MS2 predicts that CaAg5 in F-43m (remark: doubtful: it includes the strain energy of another functional's geometry) has an enthalpy of formation of -0.1 eV/atom.
PBEsol gives NbVRe2 in Fm-3m an enthalpy of formation of -0.3 eV/atom.
r²SCAN gives MoCu5 in Cmmm a DOS near EF (about ±0.2 eV) of 0.498 states/eV per atom.
As measured, In0.25Ga0.75N (alloy, P63mc) has a band gap of 2.55 eV (film, 105 nm, 295 K, optical transmission). GW (G0W0@r²SCAN) gives ordered In0.25Ga0.75N in R3m a calculated direct band gap of 1.654 eV.
r²SCAN predicts that Pt5Li in C2/m (remark: without LO-TO splitting) has a highest Γ-point phonon frequency of 416 cm^-1.
PBEsol predicts that LaAuGe2 in R-3m has a bulk modulus K of 92 GPa.
PBEsol gives In2Ga2NAs3 in R3m a DOS near EF (about ±0.2 eV) of 0.146 states/eV per atom.
LAK gives ordered HgS0.6Te0.4 in I-4m2 (remark: doubtful: it includes the strain energy of another functional's geometry) an enthalpy of formation of 0.0 eV/atom.
r²SCAN predicts that Na2HgTe in Fm-3m has an enthalpy of formation of -0.8 eV/atom.
vdW-DF-cx gives LiCu2PSe4 in I-42m an enthalpy of formation of -0.3 eV/atom.
PBEsol gives SiNbC2 in I41/amd a calculated band gap of 0.0 eV.
evGW0@r²SCAN gives Ba3SrNb2O9 in P-3m1 (+3% uniaxial strain along [11-20]) a calculated band gap of 4.7 eV.
TM predicts that Mg2LaTaO6 in C2/m (remark: doubtful: it includes the strain energy of another functional's geometry) has an enthalpy of formation of -2.9 eV/atom.
MACE-MPA-0 (machine-learned potential) gives Cu4Sn2S2TeSe3 in P1 an enthalpy of formation of -0.3 eV/atom.
PBEsol gives ordered Sr0.5Ca0.5AuAs in Imm2 an enthalpy of formation of -0.9 eV/atom.
PBEsol predicts that NbInGa in Cmcm has a bulk modulus K of 127 GPa.